Calculated properties

| formula | space group | case | method | remark | result | experimental value |
|---|---|---|---|---|---|---|
| Si-III | - | -1.5% strain applied along the [110] axis | TM | - | volume 17.6 Å3/atom | unstrained Si (Ia-3): volume 18.26 Å³/atom (diffraction) |
| cubic Cs$_{2}$SiH$_{6}$ | Fm-3m | -1% strain applied along the [001] axis | DFT-LDA | - | volume 15.3 Å3/atom | - |
| cubic SrTiO$_{3}$ | - | - | optB88-vdW | - | theoretical lowest direct bandgap 2.180 eV | smallest direct gap 3.77 eV (cubic perovskite, single crystal, 300 K, spectroscopic ellipsometry) |
| monoclinic VNO$_{2}$F$_{6}$ | C2/m | - | rev-vdW-DF2 | - | theoretical lowest direct bandgap 3.132 eV | - |
| orthorhombic Ba$_{2}$Bi$_{2}$O$_{5}$ | Ima2 | - | DFT-LDA | - | electron effective mass 0.75 m0 | - |
| cubic Mg$_{6}$TiO$_{8}$ | Fm-3m | - | DFT (PBEsol) | without LO-TO splitting | maximum zone-center phonon frequency (no LO-TO splitting) 650 cm⁻¹ | - |
| In7AlAs8 | Amm2 | - | DFT (r2SCAN) | - | volume 27.7 Å3/atom | - |
| tetragonal AuZn$_{2}$Sn | P4/mmm | - | DFT (r2SCAN) | - | density of states N(E) averaged over approximately E$_{F}$ ± 0.2 eV 0.370 states/eV per atom; avg. Fermi velocity v$_{F}$ 11.86 10⁵ m/s; elastic stiffness coefficient c$_{11}$ 78.05 GPa; elastic stiffness coefficient c$_{12}$ 77.05 GPa; elastic stiffness coefficient c$_{13}$ 73.90 GPa; elastic stiffness coefficient c$_{33}$ 83.22 GPa | - |
| P | Pa-3 | - | rev-vdW-DF2 | - | theoretical band gap E$_{g}$ 1.20 eV | P (black phosphorus, Cmce): band gap 0.3 eV (bulk) |
| tetragonal Pd$_{5}$Ag | P4/mmm | - | DFT (r2SCAN) | - | cell length a 2.779 Å; c-axis length 11.91 Å; crystallographic density D$_{x}$ 11.55 g/cm³; mean distance to the closest neighbouring atom 2.767 Å | - |
| orthorhombic Sr$_{2}$MnF$_{6}$ | Cmce | same cell size and shape as Sr$_{2}$CuF$_{6}$ | DFT (PBEsol) | - | highest spin moment of any atom 4.441 μB | - |
| tetragonal Ta$_{3}$Mo$_{4}$ | I4/mmm | - | PET-OMat-S (machine-learned potential) | without LO-TO splitting | maximum zone-center phonon frequency (no LO-TO splitting) 262 cm⁻¹ | - |
| cubic WS$_{3}$ | Pm-3m | +0.5% strain applied along the [111] axis | DFT (PBEsol) | doubtful: the k-mesh, or the interpolation on it, may be too coarse | energy difference ΔE with respect to the unstrained lattice 0.126 meV/atom; uniaxial tensile stress (negative in compression) 0.345 GPa | - |
| tetragonal Cs$_{2}$SrF$_{4}$ | I4/mmm | - | DFT (PBEsol) | - | elastic stiffness coefficient c$_{33}$ 61.84 GPa; elastic stiffness coefficient c$_{44}$ 9.64 GPa; Poisson's ratio (Voigt–Reuss–Hill average) 0.315; longitudinal sound velocity v$_{l}$ (polycrystalline) 3.465 km s⁻¹; transverse wave speed c$_{T}$ in a polycrystalline solid 1.802 km s⁻¹; Debye characteristic temperature from elastic data 209.9 K | - |
| BaZnO2 | P3121 | +1% uniaxial strain along [0001] | rigid-ion Morse (force field) | - | energy difference ΔE with respect to the unstrained lattice 0.323 meV/atom; uniaxial tensile stress (negative in compression) 0.597 GPa | - |
| tetragonal MoZn$_{4}$Cd$_{2}$ | I4/mmm | - | MACE-MPA-0 (machine-learned potential) | - | elastic stiffness coefficient c$_{44}$ 68.55 GPa; Poisson's ratio (Voigt–Reuss–Hill average) 0.295; longitudinal sound velocity v$_{l}$ (polycrystalline) 4.885 km s⁻¹; transverse wave speed c$_{T}$ in a polycrystalline solid 2.635 km s⁻¹; Debye characteristic temperature from elastic data 333.5 K | - |
| orthorhombic FeNi | Pmma | same cell size and shape as FePd | DFT (r2SCAN) | - | theoretical band gap E$_{g}$ 0.00 eV | - |
| monoclinic Fe$_{3}$CoPd$_{2}$ | C2/m | - | DFT (PBEsol) | - | theoretical band gap E$_{g}$ 0.00 eV | - |
| hexagonal Na$_{6}$CrS$_{4}$ | P6$_{3}$mc | NSP calculation | DFT (r2SCAN) | - | theoretical lowest direct bandgap 0.384 eV | - |
| Ba3Mn2FeO9 | P3m1 | -1.5% biaxial strain in the (0001) plane | MACE-MPA-0 (machine-learned potential) | doubtful | energy difference ΔE with respect to the unstrained lattice 4.987 meV/atom; average in-plane stress (tensile positive) -4.226 GPa | - |
| orthorhombic FeUS₃ | Cmcm | - | hybrid DFT (HSE06) | - | highest spin moment of any atom 1.825 μB | - |
| tetragonal FeCoAl$_{2}$ | P4/mmm | - | DFT (PBEsol) | - | cell length a 4.017 Å; c-axis length 2.817 Å; crystallographic density D$_{x}$ 6.165 g/cm³; mean distance to the closest neighbouring atom 2.453 Å | - |
| Ba2HgMoO6 | Fm-3m | - | DFT (PBEsol) | - | lowest Γ-point phonon frequency excluding acoustic modes (imaginary reported as negative) -139.9 cm⁻¹; ⟨ε$_{∞}$⟩ 5.936; long-wavelength refractive index n$_{∞}$ averaged over polarisation directions 2.436; extraordinary minus ordinary refractive index 0.000 | - |
| C5H10N2O6 | P21 | at 8 GPa | r²SCAN+D3(BJ) | - | cell length a 5.654 Å; b-axis lattice constant 6.322 Å; c-axis length 8.937 Å; crystallographic density D$_{x}$ 2.024 g/cm³; mean distance to the closest neighbouring atom 1.088 Å; shortest O nearest-neighbour distance 1.001 Å | C5H10N2O6 (P21): a = 6.641, b = 6.916, c = 9.05 Å (80 K, X-ray diffraction, on the paper's own axes) |
| tetragonal Hf$_{2}$Pt$_{2}$Co$_{2}$ZnGa | P-4m2 | pressurized to 3 GPa | DFT (PBEsol) | - | theoretical band gap E$_{g}$ 0.00 eV | - |
| monoclinic Pt$_{2}$NiAg$_{3}$ | C2/m | - | DFT (r2SCAN) | - | cell length a 9.519 Å; b-axis lattice constant 2.779 Å; c-axis length 7.690 Å; crystallographic density D$_{x}$ 13.99 g/cm³; mean distance to the closest neighbouring atom 2.696 Å; β (conventional cell) 115.6 ° | - |
| rhombohedral Pb$_{2}$SBr$_{2}$ | R-3m | - | rev-vdW-DF2 | - | E$_{f}$ -0.94 eV atom⁻¹ | - |
| tetragonal LaIrAs | I4$_{1}$md | - | LAK | doubtful: the average over energy may be far from the value at the Fermi level itself, and can even change the other way | density of states N(E) averaged over approximately E$_{F}$ ± 0.2 eV 0.520 states/eV per atom | - |
| tetragonal Sr$_{2}$PtCoSi$_{2}$ | P-4m2 | - | HSE12s | - | density of states N(E) averaged over approximately E$_{F}$ ± 0.2 eV 0.263 states/eV per atom | - |
| monoclinic BaCaCu$_{8}$Sb$_{4}$ | C2/m | - | DFT (PBEsol) | - | E$_{f}$ -0.22 eV atom⁻¹ | - |
| tetragonal Cs$_{2}$MnF$_{2}$Cl$_{4}$ | I4/mmm | - | DFT (PBEsol) | - | total magnetic moment per atom 0.33 μB/atom | - |
| tetragonal Zr$_{2}$CoNiSb$_{2}$ | P-4m2 | - | DFT (PBEsol) | - | lowest Γ-point phonon frequency excluding acoustic modes (imaginary reported as negative) 93.70 cm⁻¹ | - |